Simulation summary

Formula & Symmetry & Case & Theory & Volume [Å³ per atom] & measured \\
\hline
SnSi3Ge4 & P-4m2 & - & GFN1-xTB (tight binding) & 24 & - \\
lithium tin tungsten oxide Li₂SnWO₆ & P4/m, No. 83 & - & r2SCAN & 11 & - \\
ruthenium nickel germanide RuNiGe₂ & Pmc2₁, No. 26 & (001) plane strained biaxially by +1.2% & PBEsol & 14 & - \\
calcium gallium zirconium oxide CaGa₂ZrO₆ & R32, No. 155 & - & PBEsol & 11 & - \\
tin germanide SnGe₃ & R3m, No. 160 & -0.5% [112̄0] uniaxial strain & PBEsol & 26 & - \\
titanium tantalum niobium nitride TiTa₂NbN₄ & P2/m, No. 10 & - & PW91 & 11 & - \\
HfSnSe4 & P-3m1 & at 6 GPa & CHGNet 0.3.0+D3(BJ) (machine-learned potential) & 22 & - \\
tin iron niobium oxide Sn₂FeNbO₆ & P4/mmm, No. 123 & pressure: 1.5 GPa & PBEsol & 12 & - \\
CsCl-type ThAs & - & - & PET-OMat-S (machine-learned potential) & 24 & ThAs (Fm-3m): volume 26.62 Å³/atom (diffraction) \\
BaNiOSe & Cmcm & - & PBEsol & 19 & - \\
Zr₂InC MAX phase & - & -3% [0001] uniaxial strain & PET-OMat-S (machine-learned potential) & 18 & - \\
Mg3ZnGe2O8 & R-3m & - & MACE-MPA-0 (machine-learned potential) & 11 & - \\